Simulation summary

Calculations on SrY₃Mg₄ intermetallic (P4/mmm) (on the lattice of SrCa3Mg4) with HISS yield a computed band gap of 0.0 eV. Calculations on CH₃N₃O₂S (P-1) (at 0.5 GPa) with RS-DDH yield a computed band gap of 7.5 eV. Calculations on FeCo₂Ge₄ (iron cobalt germanide) (C2/m) (+0.8% biaxial strain in the (001) plane) with DFT (PBEsol) yield a computed band gap of 0.0 eV. Calculations on AgAuTl2Te8 (P-1) with hybrid DFT (HSE06) yield a computed band gap of 0.0 eV. With HSE03, we obtain for KPbTa2O6 (Fm-3m) (+2% uniaxial strain along [110]) a computed band gap of 0.0 eV. With BEEF-vdW, we obtain for Cs₂Rb₂SeTe (Imma) a computed band gap of 1.9 eV. With hybrid DFT (HSE06), we obtain for PtBiSn₆ intermetallic (R-3) a computed band gap of 0.0 eV. With DFT (PBEsol), we obtain for CrTi₂HfN₄ (chromium titanium hafnium nitride) (R3m) (at 8 GPa) a computed band gap of 0.0 eV. With DFT (r2SCAN), we obtain for Ba₂GeS₈Sr₂Ti (Pm) a computed band gap of 2.5 eV. Calculations on PbBi₂HfO₆ (lead bismuth hafnium oxide) (R3) (on the lattice of CaBi2HfO6) with hybrid DFT (HSE06) yield a computed band gap of 3.2 eV. With hybrid DFT (HSE06), we obtain for Ag2GaAsSe4 (I-4) a computed band gap of 1.4 eV. With DFT (PBEsol), we obtain for LuZn₄ intermetallic (I4/mmm) a computed band gap of 0.0 eV. Calculations on YCuS₂ (yttrium copper sulfide) (C2/m) (on the lattice of YCuSe2) with hybrid DFT (HSE06) yield a computed band gap of 2.8 eV. With hybrid DFT (HSE06), we obtain for Cu₃O₂ (copper oxide) (R-3m) a computed band gap of 0.0 eV. With RS-DDH, we obtain for Br₂ClCs₂IPt (Pm) a computed band gap of 4.4 eV. With DFT (r2SCAN), we obtain for NiPtAu₂Ag₄ intermetallic (Pm) (+1.5% biaxial strain in the (001) plane) a computed band gap of 0.0 eV. With MS1, we obtain for V₆CrGe (vanadium chromium germanide) (Pm-3) a computed band gap of 0.0 eV. With DFT (PBEsol), we obtain for FeZn3O4 (Amm2) (spins parallel) a computed band gap of 0.0 eV. Calculations on Ba₃Fe₂O₅ (barium iron oxide) (Immm) with DFT (r2SCAN) yield a computed band gap of 0.0 eV. With mBEEF, we obtain for Pb4SnSe3Te2 (R-3m) a computed band gap of 0.6 eV. In experiments on AgAlSe2 (I-42d), the band gap is 2.55 eV. With r2SCAN0, we obtain for AgAlSe₂ (silver aluminum selenide) (P4₂/m) a computed band gap of 4.5 eV. Calculations on C6N4 (P21/c) (at 8 GPa) with rev-vdW-DF2 yield a computed band gap of 1.3 eV. Calculations on SrTe3 (P-421m) with B1WC yield a computed band gap of 1.4 eV. With evGW0@PBEsol, we obtain for Hf2SiGeO8 (Cmmm) a computed band gap of 3.8 eV.